Simulation summary

Q: What does rVV10 give for C4H12F4O2S2Ge2 [P-1] (at 4.5 GPa)?
A: The volume is 9.2 Å³ per atom.

Q: What does DFT-PBEsol give for TiRh2Al5 [P2/m]?
A: The lowest optical phonon at the zone centre (negative if imaginary) is 53.62 cm⁻¹.

Task: estimate the RS-DDH result for the barium scandium oxide Ba2Sc2O5 [#55] (external pressure of 4 GPa).
Answer: theoretical smallest direct gap 4.921 eV and median energy of the optical transitions 10.59 eV

Task: estimate the DFT-PBEsol result for the yttrium scandium gallium nitride YSc2Ga2N5 [#139] (in the unit cell of YSc2In2N5).
Answer: density of states within about 0.2 eV of the Fermi level 0.058 states/eV per atom

Q: What does DFT-PBEsol give for intermetallic Ba2Au4Zn3Ga [#115] (+4.5% isotropic strain within the (001) plane) (remark: doubtful)?
A: The energy relative to the unstrained cell is 12.16 meV/atom.

Q: What does vdW-DF-C09 give for intermetallic Ir4AgCu [#38] (remark: doubtful: it includes the strain energy of another functional's geometry)?
A: The formation energy is 0.35 eV per atom.

Q: What does DFT-r2SCAN give for the vanadium tin selenide V2Sn3Se10 [#164]?
A: The net magnetic moment is 0.14 μB per atom.

Task: estimate the MS1 result for Cr2GaC MAX phase [#194].
Answer: formation energy 0.05 eV per atom

Task: estimate the PBEsol+DMFT result for Nb2Re2S5Te3 [#156] (-1% isotropic strain within the (0001) plane).
Answer: largest lasting moment of a d shell in the paramagnet 0.221 μB, largest instantaneous moment of a d shell 1.693 μB and mass enhancement of the quasiparticles 1.060

Task: estimate the AM05 result for SrReF6 [R-3m].
Answer: net magnetic moment 0.38 μB per atom

Measurements on RuSb (Pnma) find a volume of 18.15 Å³/atom (diffraction).
Task: estimate the CHGNet 0.3.0 (machine-learned potential) result for the ruthenium antimonide RuSb [#62] (remark: doubtful: it relaxed to a cell whose proportions differ from the given one's by over 8%).
Answer: volume 18.7 Å³ per atom

Task: estimate the DFT-r2SCAN result for TaCoGe [P4222].
Answer: formation energy -0.02 eV per atom